Calculated properties

[HSE06] NbFe2Te3 [P21/m]: magnetic moment = 0.80 Bohr magnetons per atom
[LDA] 1T-PdSe2, 2D sheet, 3-layer stack: workfunction = 5.34 eV; vs measured: PdSe2 (puckered pentagonal layered, Pbca): work function = 4.88 eV (film, 20 layers, Kelvin probe force microscopy)
[LDA] delafossite ScCuO2 [R-3m]: theoretical largest spacing between adjacent energy levels near the Fermi level = 2.200 eV, theoretical electronic gap between occupied and empty levels = 2.200 eV; vs measured: optical gap = 3.88 eV (3-layer polytype, powder, UV-vis absorption spectra)
[r2SCAN] Ba2GaSnAs [P21/m], (010) slab, 4.6-Å-thick slab: theoretical band gap Eg = 1.14 eV